{"formula": "cubic cesium auride", "sg": "Pm3̄m", "expt.": "optical gap = 2.6 eV (optical absorption)", "xc": "QSGW", "theoretical band-gap energy [eV]": 2.8}
{"formula": "monoclinic zirconium(IV) chloride", "sg": "P2₁/c", "xc": "r²SCAN+rVV10", "remark": "without LO-TO splitting", "highest Γ-point phonon frequency [1/cm]": 385}
{"formula": "orthorhombic iodine heptafluoride", "sg": "Pmn2₁", "xc": "r²SCAN+rVV10", "net magnetic moment μ [Bohr magnetons per atom]": 0.0}
{"formula": "cubic Ru₂TaTi", "sg": "Fm3̄m", "xc": "PBEsol", "square-wire resistivity ρ (w = 8 nm, T = 300 K) [μΩ-cm]": 53.3}